Simulation summary

Ba3SrCu2O6 (C2, no. 5) | PBEsol (remark: doubtful: it relaxed to a cell whose proportions differ from the given one's by over 8%) | E_mix (ref. Ba2CuO3 and Sr2CuO3, both Immm) 13.30 meV/atom
LuCuPbSe3 (Cmcm, no. 63) | r2SCAN | average volume per atom 23.6 Å³ per atom
Hf2Ti4In2C (101) (I4/mmm, no. 139), 19.6 Å slab | HSE06 | density of states N(E) averaged over approximately E_F ± 0.2 eV 0.586 states/eV per atom
TaV2Si6 (C222, no. 21), tungsten-on-tantalum substitution (W_Ta), sublattice concentration 1/4 | r2SCAN | unit cell dimension a 4.633 Å | lattice parameter b 7.962 Å | cell length c 6.395 Å | mean distance between the dopant and its 10 nearest neighbours 2.614 Å | volumetric strain based on volume per atom -0.750 %
orthorhombic platinum silicide (110) (Pnma, no. 62), 4.5 Å slab | HSE06 | WF 5.08 eV; vs experiment: PtSi (Pnma): work function 5.4 eV (300 K)
Co2NbGe2 (I4/mmm, no. 139) | SOGGA | average volume per atom 13.4 Å³ per atom
Ca2GeS4 (001) (Fddd, no. 70), 11.3 Å slab | PBEsol | E_vac − E_CBM 4.07 eV
Sc3Ti2N4 (C2/m, no. 12) | r2SCAN | average volume per atom 11.8 Å³ per atom
Pt7Ag2 (0001) (P-31m, no. 162), 13.8 Å slab | WC (remark: doubtful: it includes the strain energy of another functional's geometry) | surface energy γ 1.56 J/m^2
Au2GeSb (11-20) (R-3m, no. 166), 5.9 Å slab | r2SCAN+SOC (remark: doubtful: it includes the strain energy of another functional's geometry) | surface energy γ 0.63 J/m^2
ScPd14Ag (P4/mmm, no. 123), neutral oxygen at an interstitial site (O_i), simulation box of 32 atoms | PBEsol | density of states N(E) averaged over approximately E_F ± 0.4 eV 1.159 states/eV per atom
high-pressure δ-vanadium pentoxide | r2SCAN+D3(BJ)-ATM | calculated maximum gap around the Fermi energy 1.641 eV | calculated electronic gap between occupied and empty levels 1.641 eV; vs experiment: V2O5 (layered bulk V2O5, Pmmn): optical gap 2.35 eV (optical measurement from earlier literature)
NbVNi (Amm2, no. 38), tantalum-on-vanadium substitution (Ta_V) (site 1 of 3), sublattice concentration 1/12 | r2SCAN+SOC | density of states N(E) averaged over approximately E_F ± 0.4 eV 1.075 states/eV per atom
CaO3 (Aea2) | optB88-vdW (remark: doubtful: it includes the strain energy of another functional's geometry) | ΔE_f -1.81 eV atom⁻¹
Fe3Co2 (110) (P4/mmm, no. 123), 7.9 Å slab | PBEsol | calculated energy band gap 0.00 eV
CuGeAsTe (R3m) | LDA | density of states N(E) averaged over approximately E_F ± 0.4 eV 0.294 states/eV per atom
CsRbHCl (R3m), (11-20) surface, 4.5 Å film | HSE06 | E_vac − E_CBM 0.67 eV
D022 TaAl3 (I4/mmm), Ir substituting for Ta, 1 in 9 | vdW-DF-C09 (remark: doubtful: it includes the strain energy of another functional's geometry) | substitutional energy -0.06 eV
TaNi3 (P63/mmc), Mo substituting for Ta, 1 in 6 | r2SCAN+SOC | substitutional energy 1.33 eV
bismuth indate (001) (Pnma, no. 62), 11.2 Å slab | vdW-DF3-opt2 | ionization potential 5.32 eV
Ba2MgAg2 (P4/mbm, no. 127), neutral silver vacancy (V_Ag), simulation box of 30 atoms | PBEsol | density of states N(E) averaged over approximately E_F ± 0.4 eV 0.778 states/eV per atom
Ag4CuIn (P4/mmm, no. 123) | r2SCAN | unit cell dimension a 2.980 Å | cell length c 11.63 Å
LaPt2ZnSi (100) (P4/nmm, no. 129), 4.2 Å slab | PBEsol | density of states N(E) averaged over approximately E_F ± 0.2 eV 0.591 states/eV per atom
Mg3Y2Au4 (11-20) (P-3m1, no. 164), 9.5 Å slab | HSE06 (remark: doubtful: it includes the strain energy of another functional's geometry) | surface energy γ 1.03 J/m^2